Computed values

Al2AsSb (P-4m2), biaxial ε_∥ = +2%, (001) plane; BLYP; calculated band gap: 0.73 eV
CaMg2Bi2 (P-3m1); r2SCAN; calculated band gap: 1.07 eV
TiSnS4 (Imma), +1% [001] uniaxial strain, lateral dimensions fixed; LDA; calculated band gap: 0.00 eV
Cu2AlGaO4 (P-3m1), under an applied pressure of 3 GPa; revTPSS; calculated band gap: 1.42 eV; vs experiment: CuAl0.5Ga0.5O2 (alloy, R-3m) at ambient pressure: band gap = 2.84 eV (optical absorption)
HfNCl (R-3m); PBEsol0; calculated band gap: 3.90 eV; vs experiment: band gap = 3.5 eV (β, indirect, approximate)
TiZrO4 (Cmmm); GW (G0W0@PBE); calculated band gap: 3.55 eV; vs experiment: TiZrO4 (alloy, Pbcn): band gap = 3.65 eV (diffuse reflectance at room temperature)
Sn6SSe3Te2 (Cm), keeping the Ge6SSe3Te2 lattice; HSE03 (remark: doubtful: the step to a band edge, which was taken from another method's bands, may not hold here); calculated band gap: 0.00 eV
HfSnS2Se2 (P3m1), biaxial ε_∥ = -3%, (0001) plane; HSE06@PBE; calculated band gap: 0.93 eV
Na2TiWO6 (P4/mmm); PBEsol; calculated band gap: 0.00 eV
perovskite yttrium scandate, (001) plane strained biaxially by +4.5%, remaining dimensions unchanged; PBE; calculated band gap: 4.19 eV; vs experiment: YScO3 (amorphous): band gap = 6.0 eV (film)
TaNb3P4 (Pmm2); PBE; calculated band gap: 0.00 eV
SrCuSb (P6_3/mmc), +2% [0001] uniaxial strain; revPBE (remark: doubtful: so small a gap may close between the k-points); calculated band gap: 0.05 eV
matlockite-type calcium hydride bromide; PBEsol; calculated band gap: 3.75 eV
hexagonal boron nitride; GW (G0W0@PBE); calculated band gap: 4.92 eV; vs experiment: band gap = 5.97 eV (hexagonal, bulk)
chalcopyrite copper gallium telluride (I-42d); PBE+D3(BJ); calculated band gap: 0.37 eV; vs experiment: band gap = 1.23 eV (chalcopyrite)
GaAlB2N4 (P-6m2), under an applied pressure of 1 GPa; PBE0@PBE; calculated band gap: 4.40 eV